DFT results

We ran HSE06 on Cs$_2$MgBr$_3$Cl (space group Immm) and found that its calculated bandgap energy is 5.18 eV.

When Rb$_2$ZrCl$_2$I$_4$ (space group C2/m) is calculated with HSE06, the calculated bandgap energy is 2.94 eV.

We ran HSE06+D3 on a nanosheet of ZrSn$_2$S$_6$ (space group P-31m) (2-layer) and found that its calculated bandgap energy is 1.86 eV.

We ran HSE06 on the (101) surface of Y5PtZn4 (space group P4/mmm) (3.5 Å film) and found that its calculated bandgap energy is 0.00 eV.

When the (11-20) surface of Ba2SrAg (space group R3m) (9.0 Å film) is calculated with HSE06, the calculated bandgap energy is 0.00 eV.

When the (010) surface plane of orthorhombic Pd$_2$Sn (film thickness 8.7 Å) is calculated with HSE06, the calculated bandgap energy is 0.00 eV. As measured, bulk Pd2Sn (C37, Pnma) has a band gap of 0 eV (a metal, no gap).

We ran PBEsol on the (101) surface of scheelite SrWO4 (space group I41/a) (14.8 Å film) and found that its calculated bandgap energy is 4.51 eV.

We ran HSE06+D3(BJ) on ordered ZrS$_{0.5}$SeTe$_{0.5}$ (space group Cm) and found that its calculated bandgap energy is 0.29 eV.

We ran WC on ordered AlGaSe$_{0.25}$S$_{0.25}$Te$_{2.5}$ (space group P1) (remark: doubtful: the gap is so narrow that the bands may be crossed or inverted) and found that its calculated bandgap energy is 0.04 eV.

When a nanosheet of TeO$_3$ (space group C2/m) (1L nanosheet) is calculated with HSE06+D3, the calculated bandgap energy is 4.57 eV. When bulk TeO3 (VF3-type rhombohedral (phase I, beta-TeO3), R-3c) is measured, the band gap is 3.25 eV (powder).

When the (001) surface of Sr2SiO4 (space group Fddd) (16.1 Å film) is calculated with HISS, the calculated bandgap energy is 5.76 eV.

When Au$_8$InSn$_2$ (space group C2/m) is calculated with vdW-DF, the calculated bandgap energy is 0.00 eV.

When Rb$_2$PdBrCl$_2$I (space group Amm2) is calculated with PBEsol, the calculated bandgap energy is 1.01 eV.

We ran HSEsol on NbRu$_3$ (space group P6$_3$/mmc) and found that its calculated bandgap energy is 0.00 eV. Experimentally, NbRu3 (phase not stated) has a band gap of 0 eV (a metal, no gap).

We ran r²SCAN on VMo$_2$CrN$_4$ (space group P3m1) and found that its calculated bandgap energy is 0.00 eV.

When the (111) surface plane of Ti$_3$In (space group Pm-3m) (film thickness 4.7 Å) is calculated with HSE06, the calculated bandgap energy is 0.00 eV.

When the (100) surface plane of BaCuPS$_4$ (space group I-4) (film thickness 16.9 Å) is calculated with HISS, the calculated bandgap energy is 3.79 eV.

When a (010) film of CaY2Te3 (about 9 Å thick, with Pb for the outermost Ca) is calculated with PBEsol, the calculated bandgap energy is 0.00 eV.

When Ba2Ca2MnCoN4 (space group Cm) is calculated with BEEF-vdW, the calculated bandgap energy is 0.00 eV.

When the (110) surface plane of Ga$_8$Sn (space group I4/mmm) (film thickness 12.3 Å) is calculated with PBEsol, the calculated bandgap energy is 0.00 eV.

We ran evGW0@r2SCAN on the (010) surface plane of HfSiC$_2$ (space group Pmc2$_1$) (film thickness 6.2 Å) and found that its calculated bandgap energy is 1.71 eV.

When Ba$_2$As (space group Fm-3m) is calculated with HSE06, the calculated bandgap energy is 0.00 eV.

We ran HSE06 on MgRh$_4$Se$_8$ (space group F-43m) and found that its calculated bandgap energy is 0.00 eV.

When La2PdIn2 (space group C2/m) is calculated with HSE06, the calculated bandgap energy is 0.00 eV.

We ran HSEsol on the (10-10) surface of MgPdGa (space group P-62m) (21.3 Å film) and found that its calculated bandgap energy is 0.00 eV.

When the (11-20) surface of NbV2C2 (space group R-3m) (7.5 Å film) is calculated with HSE03, the calculated bandgap energy is 0.00 eV.

When ScTiNi (space group Pnma) is calculated with PBEsol, the calculated bandgap energy is 0.00 eV.

When Sc2SbS (space group R-3m) is calculated with HSEsol+SOC, the calculated bandgap energy is 0.00 eV.

We ran LDA on the (110) surface plane of TaPt (space group P4/nmm) (film thickness 7.1 Å) and found that its calculated bandgap energy is 0.00 eV. In experiments on bulk TaPt (phase not stated), the band gap is 0 eV (a metal, no gap).

We ran HSEsol on the (110) surface plane of YScAgCu (space group P4mm) (film thickness 4.8 Å) and found that its calculated bandgap energy is 0.00 eV.

When RuRh$_2$NiAl$_4$ (space group P4mm) is calculated with r²SCAN, the calculated bandgap energy is 0.00 eV.

When the (100) surface of Fe3Pt (space group I4/mmm) (9.1 Å film) is calculated with HISS, the calculated bandgap energy is 0.00 eV.